First-principles data

| Compound | Space group | System | Method | Remark | Result | measured |
|---|---|---|---|---|---|---|
| monoclinic Rb<sub>2</sub>HgSe<sub>2</sub> | #12 | - | PBEsol | - | cell volume per atom 38 Å³/atom | - |
| tetragonal RhNi<sub>2</sub>Cu<sub>2</sub>Al<sub>5</sub> | #99 | - | r2SCAN | - | theoretical density 6.403 g/cm³; mean NN distance 2.514 Å; cell length a 2.940 Å; unit-cell parameter c 14.47 Å; mean distance between the rhodium site and the 8 closest atoms 2.565 Å | - |
| Ti2InN | R3m | -1.5% biaxial strain in the (11-20) plane | r2SCAN | - | density of electronic states g(E) within roughly 0.2 eV on either side of the Fermi level 0.544 states/eV per atom; average v<sub>F</sub> 2.948 10⁵ m/s; energy difference ΔE with respect to the unstrained lattice 6.855 meV/atom; ⟨σ<sub>∥</sub>⟩ (tension positive) -5.042 GPa | - |
| tetragonal aluminum(II) oxide | #92 | - | r2SCAN | - | effective mass of electrons 1.12 m_e | - |
| tetragonal Rb<sub>2</sub>MoOCl<sub>5</sub> | #107 | - | r2SCAN | - | cell volume per atom 27 Å³/atom | - |
| tetragonal tin(IV) oxide | #87 | - | PBEsol | - | cell volume per atom 15 Å³/atom | SnO2 (P42/mnm): volume = 11.92 Å³/atom (diffraction) |
| orthorhombic In<sub>5</sub>GaAs<sub>3</sub>Sb<sub>3</sub> | #25 | under biaxial strain of -0.75% in the (100) plane | PBEsol | - | cell volume per atom 30 Å³/atom | - |
| hexagonal Ta<sub>2</sub>Nb<sub>2</sub>VN<sub>5</sub> | #187 | under biaxial strain of -1.5% in the (0001) plane | PET-OMAD-S (machine-learned potential) | - | cell volume per atom 10 Å³/atom | - |
| hexagonal BaCo<sub>3</sub>Ni<sub>2</sub> | #191 | - | HSE06 | doubtful: the cell isn't fully relaxed | cell volume per atom 16 Å³/atom | - |
| rhombohedral Au<sub>2</sub>Cu<sub>3</sub> | #166 | - | SevenNet-l3i5 (machine-learned potential) | - | bulk modulus B<sub>0</sub> 137 GPa | - |
| orthorhombic Fe<sub>5</sub>Co<sub>2</sub>Ni | #35 | under uniaxial strain of -2% in the [100] direction | PBEsol | - | cell volume per atom 11 Å³/atom | - |
| Fe3Co2Ni5 | P3m1 | - | PBEsol | - | theoretical bandgap energy 0.0 eV | - |
| tetragonal Nb<sub>2</sub>Co<sub>2</sub>GaBi | #122 | - | PBEsol | - | elastic-constant Debye temperature T<sub>D</sub> 376.6 K | - |
| alpha-oxygen | #12 | under biaxial strain of -3% in the (100) plane | rVV10 | - | cell volume per atom 17 Å³/atom | - |
| trigonal ordered ZrPtSe<sub>2.5</sub>Te<sub>1.5</sub> | #156 | under biaxial strain of -1.2% in the (0001) plane | r²SCAN+D3(BJ) | - | strain perpendicular to the (0001) plane 1.270 % | - |
| SrPbH2O2ClBr | P3m1 | -0.8% uniaxial strain along [11-20] | B1WC | - | theoretical direct band gap 4.720 eV | - |
| InGaAl3P5 | R3m | +1.2% biaxial strain in the (0001) plane | PBEsol | - | theoretical bandgap energy 1.1 eV | - |
| tetragonal HfIr<sub>8</sub> | #139 | - | PBEsol | - | density of electronic states g(E) within roughly 0.2 eV on either side of the Fermi level 1.080 states/eV per atom | - |
| rhombohedral W<sub>2</sub>Co<sub>3</sub>Ni<sub>3</sub> | #155 | - | PBEsol | - | density of electronic states g(E) within roughly 0.2 eV on either side of the Fermi level 0.743 states/eV per atom | - |
| Fe5PtNi2 | I4/mmm | - | HSE06 | - | cell volume per atom 13 Å³/atom | - |
| half-Heusler YNiBi | F-43m | -1% biaxial strain in the (001) plane | PBEsol | - | min. optical phonon freq. at Γ (imag. as negative) 151.9 cm^-1 | - |
| TiW6Al | R-3m | - | r²SCAN+SOC | - | density of electronic states g(E) within roughly 0.2 eV on either side of the Fermi level 0.611 states/eV per atom | - |
| rhombohedral Ir<sub>2</sub>Pt<sub>5</sub>Ge<sub>3</sub>Si<sub>5</sub> | #160 | - | r2SCAN | - | formation energy from the elements -0.1 eV per atom | - |
| rhombohedral ordered Rb<sub>0.8</sub>Cs<sub>0.2</sub>H | #166 | - | r2SCAN | - | formation energy from the elements -0.3 eV per atom | - |